At the SCAN level, Zr4CrC2N3 [I4/mmm] shows a net moment of 0.27 μB/atom. At the CHGNet 0.3.0 (machine-learned potential) level, MnZnTe2 [R-3m] shows a volume of 24.5 Å³/atom. At the SevenNet-0+D3(BJ) (machine-learned potential) level, Hf3ZrO8 [Amm2] (-0.75% (001) biaxial strain) shows an energy relative to the unstrained cell of 2.085 meV/atom and a mean in-plane stress, positive in tension of -4.036 GPa. According to CHGNet 0.3.0 (machine-learned potential), Nb2O5 [Pmmn] ([001] axis strained uniaxially by -2%) has an energy relative to the unstrained cell of 3.447 meV/atom and a uniaxial stress, positive in tension of -4.228 GPa. At the r2SCAN meta-GGA level, a sheet of MoReTe4 shows a work function of 4.52 eV. According to DFT (PBEsol), Sn4SSe2Te [Pmm2] (-1% (001) biaxial strain) has a longest distance from Sn to its first shell of neighbours of 3.201 Å and a strain normal to the (001) plane of 0.738 %. At the DFT (PBEsol) level, PdAuSn8 [C222] (+1.5% (001) biaxial strain) shows a lattice constant a of 6.599 Å, a lattice constant b of 11.75 Å, a lattice constant c of 6.334 Å, a density of 8.471 g/cm³, a mean distance to the nearest neighbour of 2.806 Å and a shortest distance from Sn to its first shell of neighbours of 2.797 Å. At the PBE+D3(BJ) level, Mo2V2S7Te [P3m1] (-1% (0001) biaxial strain) shows a net moment of 0.12 μB/atom. At the AM05 level, MnNiInSn [F-43m] shows a volume of 17.3 Å³/atom. According to r²SCAN+D4, Ga2AlP2As [P3m1] has a volume of 20.9 Å³/atom. According to DFT-LDA, a sheet of NbMoTe4 has a work function of 5.23 eV. At the SevenNet-0 (machine-learned potential) level, WCr3N4 [P-6m2] (-0.8% biaxial strain in the (11-20) plane) shows a volume of 8.9 Å³/atom. According to GLLB-SC, GaAl2N3 [P3m1] has a calculated smallest direct gap of 4.814 eV. When GaAl2N3 (alloy, P63mc) is measured, the band gap is 4.87 eV (film, optical transmittance and reflectance). According to DFT (PBEsol), HfO2 [P42/nmc] (+1.5% uniaxial strain along [001]) has a calculated smallest direct gap of 4.668 eV. In the lab, unstrained HfO2 (phase not stated) shows a smallest direct gap of 5.9 eV. At the LAK level, Pd2GeSi [P2_1/m] (under uniaxial strain of +2.25% in the [010] direction, other dimensions fixed) shows a density of states within about 0.2 eV of the Fermi level of 0.258 states/eV per atom. According to DFT (PBE), Mn4N [Pm-3m] (remark: doubtful) has a net moment of 0.27 μB/atom. As measured, it has a saturation moment per atom of 0.2 μB (0 K).